Calculated properties

With HSE06 hybrid DFT, we obtain for BaPbF6 (R-3) a calculated band gap of 5.36 eV.
Calculations on tetragonal PbCdI₄(114) surface (#88) with r2SCAN+rVV10 yield a surface energy γ of 0.23 J/m².
Calculations on TlIn6O9F3 (P1) with r2SCAN meta-GGA yield a calculated density of 7.42 g/cc, a formation energy with respect to competing phases of 29 meV per atom and an atomization energy per atom of 4.25 eV/atom.
With RPBE, we obtain for orthorhombic HfNiH₃(211) surface (#62) a H adsorption energy (RPBE) of -0.12 eV.
With HSE06 hybrid DFT, we obtain for monoclinic Mg₂Te₃O₈ (#15) a calculated band gap of 4.77 eV.
Calculations on CsNi2Si2 (I4/mmm) with r2SCAN meta-GGA yield a bulk modulus of 35 GPa.
Calculations on ZnSnSbAs (Cc) with r2SCAN+rVV10 yield a G of 31 GPa and a modulus of elasticity in tension of 78 GPa.
With r2SCAN+rVV10, we obtain for Cs6Tl2YTe4F23 (C2/m) a volume of 20.8 Å3/atom.
Calculations on GaAlO3 (R32) with HSE06 hybrid DFT yield a calculated E_g (direct) of 6.21 eV, a calculated density of 5.31 g/cc and a formation energy with respect to competing phases of 26 meV per atom. In the lab, GaAlO3 (alloy, R-3c) shows a band gap of 6.45 eV (film, XPS energy-loss onset).
Calculations on trigonal Zr₂SbSe₆ (#162) with r2SCAN+rVV10 yield a bulk modulus of 31 GPa.
Calculations on Hᵢ in monoclinic Ga₂Ge₂O₇ (#15) with the study of a defect (r2SCAN, against HSE06's band edges, with one trapped carrier's self-interaction removed) yield a defect formation energy E_f (E_F at midgap, most favorable chemical potentials) of -0.41 eV.
Calculations on monoclinic Ti₇C₆N (#12) with r2SCAN meta-GGA yield a magnetization M of 0.00 μB per atom.
With DFT (PBEsol), we obtain for KTbGeSeS3 (P212121) a heat of formation of -1.25 eV/atom.
With r2SCAN meta-GGA, we obtain for orthorhombic FeIrO₄ (#65) a calculated density of 8.24 g/cc, a formation energy with respect to competing phases of 1 meV per atom, an atomization energy per atom of 5.05 eV/atom and a total density of states (TDOS) at E_F of 0.15 per eV per atom.
Calculations on Ba2ZrSe4 (I4/mmm) with vdW-DF3-opt2 yield a magnetization M of 0.00 μB per atom.
With HSE06+D3, we obtain for monoclinic HfSnS₃ (#11) a calculated E_g (direct) of 1.27 eV, a calculated band gap including spin-orbit coupling of 1.23 eV, a calculated density of 5.66 g/cc and a formation energy with respect to competing phases of 48 meV per atom. Experiment gives HfSnS3 (orthorhombic, Pnma) a density of 5.578 g/cm³ (calculated from X-ray cell).
With r2SCAN+U, we obtain for orthorhombic Sr₂NiIrO₆ (#31) a magnetization M of 0.00 μB per atom.
With the study of a defect (r2SCAN, against HSE06's band edges), we obtain for N on O's site in Cu5AuGa2Al4O12 (P2/m) a defect formation energy E_f (E_F at midgap, most favorable chemical potentials) of 2.76 eV.
With r2SCAN meta-GGA, we obtain for purple plague (AuAl₂) a volume of 18.1 Å3/atom. In the lab, it shows a volume of 18.00 Å³/atom (diffraction).
Calculations on a neutral Pt vacancy in CePt8 (P-31m) (Pt-rich) with r2SCAN meta-GGA yield a formation energy E_f of 0.15 eV.
With DFT (PBEsol), we obtain for rhombohedral Y₂Ni₂S (#166) a heat of formation of -1.08 eV/atom.
Calculations on trigonal W₃C₂ (#157) with r2SCAN meta-GGA yield a volume of 11.7 Å3/atom.
Calculations on Na5WSbSe2S6 (Pm) with r2SCAN meta-GGA yield a volume of 25.8 Å3/atom.
With r2SCAN meta-GGA, we obtain for the (001) surface of FeCo2Pd3 (P4/mmm) a surface energy γ of 1.73 J/m².